Rb2LuSi4O10F (P21/m): theory against experiment

Volume. Calculations give 15.25 Å³/atom with r2SCAN. Measurements give 15.16 Å³/atom (298 K, diffraction).